DFT results

| crystal | space group | case | theory | remark | result | measured |
|---|---|---|---|---|---|---|
| In3AlO6 | R3 | biaxially strained by -0.8% in the (0001) plane | DFT-PBEsol | - | electron effective mass m* 0.21 m_0 | - |
| RbAu3Se2 | P-3m1 | under biaxial strain of +3.6% in the (0001) plane, other dimensions fixed | LDA+SOC | - | electron effective mass m* 0.32 m_0 | - |
| rock-salt GaN | Fm-3m | - | DFT-r2SCAN | - | length of lattice vector a 4.225 Å; density 7.376 g/cm³; average nearest-neighbor distance 2.112 Å | GaN (wurtzite, P63mc): density 6.15 g/cm³ (300 K) |
| Hf4NbTa5Si6 | P3 | - | DFT (LDA) | doubtful: it includes the strain energy of another functional's geometry | ΔHf -0.6 eV/atom | - |
| In4Te2SeS | Fmm2 | - | mBJ | - | calculated band gap 0.0 eV | - |
| monoclinic Se | P21/c | under biaxial strain of -1.5% in the (001) plane, other dimensions fixed | HSE06@PBE | - | calculated minimum direct energy gap 1.909 eV | unstrained Se (β, P21/c): band gap 1.74 eV |
| In4GaP2Sb3 | R3m | - | PBE+D3(BJ) | - | min. optical phonon freq. at Γ (imag. as negative) 24.89 cm⁻¹ | - |
| HfZrS4 | Cmmm | - | HSE06@PBE | - | calculated minimum direct energy gap 1.324 eV | - |
| Mn2PBr | Cm | +2% strain along the [100] axis, no transverse cell relaxation | HSEsol | - | maximum local spin moment 4.188 μB | - |
| NaCl-type LaSb | - | - | vdW-DF2 | - | V/N 38 Å3/atom | volume 34.35 Å³/atom (diffraction) |
| SnCSi | Cm | - | DFT-r2SCAN | - | density of states within about 0.2 eV of the Fermi energy 0.188 states/eV per atom | - |
| AlB3N3Sb | Pmm2 | - | r2SCAN+D3(BJ) | doubtful | density of states within about 0.2 eV of the Fermi energy 0.097 states/eV per atom | - |
| CuAlC2O6 | R-3 | - | MACE-MPA-0 (machine-learned potential) | - | min. optical phonon freq. at Γ (imag. as negative) 86.58 cm⁻¹ | - |
| Ti4CN3 | C2/m | - | LAK | - | calculated band gap 0.0 eV | - |
| MoSSe | P3m1 | - | PBE+D3(BJ) | - | length of lattice vector a 3.211 Å; unit-cell edge length c 24.80 Å; density 6.209 g/cm³; average nearest-neighbor distance 2.454 Å | MoSSe (P3m1): a = 3.25 Å (film, 1 layer, 13 K, STM height profile) |
| Al5P2As3 | R3m | - | GW (G₀W₀@PBE) | - | calculated minimum direct energy gap 3.015 eV | - |